Computed values

Ga5N2As3 (No. 5), neutral N-site vacancy (V_N), 30-atom cell, μi = μi(pure element) by HSE06 (remark: doubtful: it includes the strain energy of another functional's geometry) => formation energy E_f 2.30 eV
Ca2AgN (Cmcm), (001) surface, 7.3 Å film by SG4 => workfunction 2.53 eV
HZn2BO4 (P21), Cu substituting for Zn (site 2 of 2), 1 in 8 by HSE06 => calculated widest DOS gap near the Fermi level EF 3.547 eV, calculated occupied-unoccupied gap 3.547 eV, net spin magnetic moment per cell 1 μ_B, largest atomic spin magnetic moment 0.789 μ_B [measured: undoped HZn2BO4 (P21): band gap = 5.33 eV (powder, 295 K, diffuse reflectance)]
ordered CaAl3.5Ga0.5 (No. 21) by MS-PBEl (remark: doubtful: it includes the strain energy of another functional's geometry) => enthalpy of formation -0.20 eV/atom
CuInSTe (Cc), (010) surface, 8.2 Å film by HSE03 => ionisation energy 5.48 eV
Cd2HgSSe2(100) surface (No. 119), d_slab = 8.5 Å by HSE06 => E_surf 0.26 J/m^2
AgZn4In (F-43m), Cd substituting for Zn, 1 in 16 by optPBE-vdW (remark: doubtful: it includes the strain energy of another functional's geometry) => substitution energy E_sub -0.33 eV
Hf3S2SeTe3, neutral Se-site vacancy (V_Se) in a sheet, 36-atom cell, μi = μi(pure element) by SevenNet-0 (machine-learned potential) => formation energy E_f 3.00 eV
Rh5AuIn4 (P4/mmm), neutral Rh-on-Au antisite, 40-atom cell by r2SCAN => density of states within about 0.4 eV of the Fermi energy 0.573 states/eV per atom
Ti2NbVPt12 (No. 139) by PBEsol => net magnetization 0.14 μB per atom
SnSi2Ge3 (Cc), neutral Sn interstitial, 36-atom cell, from the pure elements by PBEsol (remark: doubtful) => formation energy E_f 3.32 eV
Mg2MnGaN4(110) surface (No. 31), d_slab = 8.5 Å by WC => ionisation energy 3.25 eV
Rb2CaCl2I2 (No. 139) by r2SCAN+SOC => orientationally averaged effective hole mass (harmonic average) 1.284 m0
Mo4C3Si (No. 25), B-for-C substitution (B_C) (site 2 of 3), 16.7% B doping by vdW-DF3-opt2 => density of states within about 0.4 eV of the Fermi energy 0.441 states/eV per atom
Pb3GeTe12 (I4/mmm) by PET-MAD-S 1.6 (machine-learned potential) => cell volume per atom 32.8 Å³/atom
Sc2Te3 (P-1), Y substituting for Sc (site 2 of 5), 1 in 16 by PBEsol => substitution energy E_sub -0.32 eV
Al2NP (No. 8) by MACE-MPA-0+D3(BJ) (machine-learned potential) => cell volume per atom 14.5 Å³/atom
SrLaIr2Ge4(010) surface (No. 38), d_slab = 6.6 Å by r2SCAN => E_surf 1.19 J/m^2
Y4CS3 (No. 139), Se-for-S substitution (Se_S) (site 1 of 2), 1 out of 12 by HSE06 => density of states within about 0.4 eV of the Fermi energy 0.259 states/eV per atom
Hf6GeAs2(10-10) surface (No. 189), d_slab = 12.4 Å by HSE12s => calculated Eg 0.00 eV
Mg3Y3IrPt2(10-10) surface (No. 189), d_slab = 6.3 Å by HISS => calculated Eg 0.00 eV
ordered Cd0.25Zn0.75Se (No. 8), Cu-for-Cd substitution (Cu_Cd), 1 out of 4 by r2SCAN => a-axis length 15.09 Å, unit-cell edge length b 4.033 Å, c lattice constant 7.018 Å, average distance from the dopant site to its 4 nearest neighbors 2.415 Å, per-atom volume change ΔV/V0 -2.200 %
ordered Hf0.4Zr0.6Se2 (No. 12), two-dimensional (2D) nanosheet, thickness 1 layer by HSE06+D3 => ionisation energy 6.14 eV
Sc2RuNi(110) surface (No. 123), d_slab = 13.5 Å by HSE06 => density of states within about 0.2 eV of the Fermi energy 0.453 states/eV per atom